First-principles data

tetragonal PtAl₄Ga (P4/mmm); HSE12s (remark: without LO-TO splitting); highest Γ-point phonon frequency 327 cm^-1
ilmenite NiTiO3 (R-3); SevenNet-l3i5 (machine-learned potential) (remark: not the ground state; without LO-TO splitting); highest Γ-point phonon frequency 660 cm^-1; vs measured: highest zone-centre phonon = 705 cm⁻¹ (powder, Raman spectroscopy)
L10 VPt, +1% isotropic strain within the (001) plane; PBEsol (remark: without LO-TO splitting); highest Γ-point phonon frequency 225 cm^-1
tetragonal CdSiP₂ (I4̄2d), +1% uniaxial deformation along [100]; PBEsol (remark: without LO-TO splitting); highest Γ-point phonon frequency 474 cm^-1